[GFN1-xTB (tight binding)] NbW2MoSe8 (P3m1), -3.6% biaxial strain in the (0001) plane: V/N = 17.6 Å^3/atom
[PET-MAD-S 1.6 (machine-learned potential)] In3AsSb2 (No. 44): frequency of the lowest Γ-point optical mode (negative values denote imaginary frequencies) = 45.57 cm^-1
[PET-OMAD-S (machine-learned potential)] W2TiVS8 (No. 35): frequency of the lowest Γ-point optical mode (negative values denote imaginary frequencies) = 64.14 cm^-1
[DFT-PBEsol] InGaBi2 (P-4m2): V/N = 34.8 Å^3/atom
[DFT-PBEsol] TaSbO5 (I4mm), at 5 GPa: (V − V_0)/V_0 = -3.896 %
[DFT-PBE] Mn2Co4GaGe (R-3m): magnetic moment = 1.13 Bohr magnetons per atom
[HSE06@PBE] MgZnSe2 (No. 160): theoretical band-gap energy = 2.48 eV
[DFT-PBE] FeSi-type ruthenium monosilicide (No. 198) (remark: doubtful): bulk elastic modulus = 208 GPa
[optB86b-vdW] GeSc2Se2Te2 (No. 119), ε_[100] = +2.25%, uniaxial: theoretical band-gap energy = 0.23 eV
[DFT-PBEsol] MgAlCH (No. 123), ε_[110] = -0.75%, uniaxial: frequency of the lowest Γ-point optical mode (negative values denote imaginary frequencies) = 188.7 cm^-1
[DFT-r2SCAN] Ge2SbInTe5 (No. 156): theoretical band-gap energy = 0.00 eV
[DFT-PBEsol] Ni2PAs (No. 38), -1.5% (001) biaxial strain: maximum distance from P to its first-shell neighbors = 2.362 Å, relative change in the (001) interplanar spacing = 1.739 %
[DFT-PBE] As4S3Te3, 2D form (remark: doubtful: the gap is so narrow that the bands may be crossed or inverted): theoretical minimum direct band gap = 0.545 eV
[DFT-PBEsol] RuCo3Si8 (C2/m), at 4.5 GPa: a-axis lattice constant = 12.54 Å, b = 3.757 Å, c-axis lattice parameter = 6.615 Å, density ρ = 5.408 g cm⁻³, average nearest-neighbor distance ⟨d_NN⟩ = 2.293 Å
[PET-OMat-S+D3(BJ) (machine-learned potential)] Ga4Al2P3As3 (No. 156): VRH shear modulus G = 42.68 GPa, Young's modulus (Voigt–Reuss–Hill average) = 107.5 GPa, C11 = 136.0 GPa, C12 = 51.04 GPa, C13 = 33.52 GPa, C33 = 162.0 GPa
[DFT-PBEsol] chromium(III) tantalate (No. 109), +1.6% (110) biaxial strain: V/N = 10.9 Å^3/atom
[DFT (LDA)] WPI (No. 187): density of states within about 0.2 eV of the Fermi energy = 0.554 states/eV per atom
[DFT-PBEsol] HfVGe2 (No. 166), fixed HfTiGe2 cell: magnetic moment = 0.19 Bohr magnetons per atom
[DFT-r2SCAN] ZnSn3O4 (No. 99) (remark: doubtful): effective mass of electrons = 1.31 m_e
[DFT-PBEsol] Ga4P3As (Cm): hole effective mass (harmonic mean over directions) = 0.176 m_e, VRH shear modulus G = 50.48 GPa, Young's modulus (Voigt–Reuss–Hill average) = 125.3 GPa, Poisson's ratio (Hill) = 0.241, empirical Vickers hardness estimate = 7.623 GPa
[PET-OMat-S (machine-learned potential)] InGaP2 (No. 156): enthalpy of formation = -0.29 eV per atom
[DFT (LDA)] rock-salt chromium(III) nitride (No. 225) (remark: not the ground state; doubtful): bulk elastic modulus = 331 GPa [experimental value: bulk modulus = 257 GPa (powder, 300 K, synchrotron X-ray diffraction in a large-volume press)]
[GFN1-xTB (tight binding)] B5P3As2 (No. 160), ε_[0001] = -3%, uniaxial: V/N = 12.1 Å^3/atom
[DFT-PBEsol] Zr2SnO3 (P-6m2), on the lattice of Zr2PbO3: density of states within about 0.2 eV of the Fermi energy = 0.573 states/eV per atom
[HSE06@PBE] LaAlSi2O7 (No. 5): theoretical minimum direct band gap = 6.678 eV
[DFT-PBEsol] tungsten(IV) telluride, 2D form: a-axis lattice constant = 3.488 Å, average nearest-neighbor distance ⟨d_NN⟩ = 2.708 Å, separation of the outermost nuclei along the surface normal = 3.622 Å
[rev-vdW-DF2] ScBa2Cu3O7 (No. 47), 8 GPa: density of states within about 0.4 eV of the Fermi energy = 0.226 states/eV per atom
[DFT-PBEsol] hcp Al (P63/mmc): C13 = 56.23 GPa, C33 = 114.2 GPa, C44 = 11.38 GPa, Poisson's ratio (Hill) = 0.378, polycrystalline longitudinal elastic wave velocity v_l = 6.266 km s⁻¹, isotropic aggregate V_S = 2.773 km s⁻¹ [experimental value: Al (Fm-3m): longitudinal speed of sound = 6320 m/s (acoustic wave velocities), transverse speed of sound = 3.13 km/s; Al (fcc, Fm-3m): Poisson's ratio = 0.33]
[DFT-PBEsol] Al4Te2SeS (Cm): first-shell ⟨d⟩ at the Al site = 3.232 Å
[DFT-PBEsol] MgCd4SSe4 (No. 44): enthalpy of formation = -0.71 eV per atom
[SevenNet-l3i5 (machine-learned potential)] TiNb (No. 65) (remark: without LO-TO splitting): highest phonon wavenumber at q = 0 (without LO–TO splitting) = 176 cm^-1
[rigid-ion Morse (force field)] tetragonal CaTiO3 (I4/mcm), +2.25% uniaxial strain along [100]: V/N = 11.4 Å^3/atom [experimental value: unstrained CaTiO3 (I4/mcm): volume = 11.76 Å³/atom (298 K, diffraction)]